## (010) InGaAl2N4 surface (Cm, monoclinic), t_film = 8.1 Å
DFT (PBEsol) results
surface energy γ: 1.84 J m⁻²

## Pb2CdS2Se (P-3m1), (10-10) surface, 10.7 Å film
DFT (LDA) results
calculated band-gap energy: 0.56 eV

## CrTaO4 (I41md)
DFT (PBEsol) results
calculated band-gap energy: 0.90 eV
lab value: CrTaO4 (alloy, P42/mnm): band gap = 2.82 eV (UV-vis diffuse reflectance)

## (010) TiVO4 surface (Pc, monoclinic), t_film = 4.6 Å
DFT (r2SCAN) results
remark: doubtful: it includes the strain energy of another functional's geometry
surface energy γ: 0.89 J m⁻²

## InGa3As2Sb2 (Fmm2, orthorhombic)
PET-MAD-S 1.6 (machine-learned potential) results
longitudinal sound velocity vl (polycrystalline): 4.156 km/s
transverse wave speed cT in a polycrystalline solid: 2.386 km/s
Debye temperature from elastic wave velocities: 262.5 K

## Mn4Fe8CoNi3 (I4mm, tetragonal)
DFT (PBEsol) results
net spin moment: 1.92 Bohr magnetons per atom

## In4GaP3Sb2 (R3m), (11-20) surface, 6.4 Å film
TPSS results
conduction band minimum below the vacuum level: 4.52 eV

## double perovskite Ba2NaOsO6
DFT (r2SCAN) results
remark: doubtful
DOS within ~0.4 eV of EF: 0.335 states/eV per atom
spin polarisation near the Fermi level: 81.88 %

## RbKBr2 (P4/mmm)
DFT (PBE) results
bulk modulus B: 15 GPa

## TiVSi4 (Amm2), (010) surface, 6.9 Å film
DFT (PBEsol) results
average nearest-neighbour interatomic distance: 2.440 angstrom
distance between the top and bottom atomic planes of the slab: 5.568 angstrom
minimum atomic pair distance r_min: 2.379 angstrom

## (110) ordered GaP0.5As0.5 surface (Pmc2_1, orthorhombic), t_film = 6.9 Å
DFT (PBE) results
calculated smallest valence-to-conduction band gap at the same k-point: 1.398 eV
lab value: GaP0.5As0.5 (alloy, F-43m): smallest direct gap = 2.04 eV (polycrystal, 1e+17 carriers per cm³, 300 K, electroreflectance)

## (010) TaW surface (Cmm2, orthorhombic), t_film = 9.2 Å
DFT (PBEsol) results
average nearest-neighbour interatomic distance: 2.722 angstrom
distance between the top and bottom atomic planes of the slab: 6.905 angstrom
minimum atomic pair distance r_min: 2.676 angstrom

## Cr2AlB2 MAB phase, Ga-for-Al substitution (Ga_{Al}), 1 in every 5, with +1% equibiaxial strain parallel to (100) in the ordered crystal's frame
DFT (PBEsol) results
DOS within ~0.4 eV of EF: 0.539 states/eV per atom

## (001) Ta2NbGe4Si2 surface (C222, orthorhombic), t_film = 20.0 Å
DFT (PBEsol) results
DOS within ~0.2 eV of EF: 0.582 states/eV per atom

## TaMoSe3Te (P3m1), neutral Te-on-Se antisite (site 3 of 3), 24-atom cell, from the pure elements
DFT (r2SCAN) results
remark: doubtful: it includes the strain energy of another functional's geometry
defect formation energy: 0.59 eV

## demicheleite-(Cl) (bismuth thiochloride), Ge-for-Bi substitution (Ge_{Bi}), 1-in-8 replacement
HSE06@PBE results
calculated widest DOS gap near the Fermi level EF: 1.153 eV
calculated energy of the lowest unoccupied state relative to the highest occupied state: 1.002 eV
total magnetization of the cell: 1 μ_B
largest atomic spin magnetic moment: 0.162 μ_B
lab value: undoped BiSCl (SbSI type, Pnma): band gap = 1.89 eV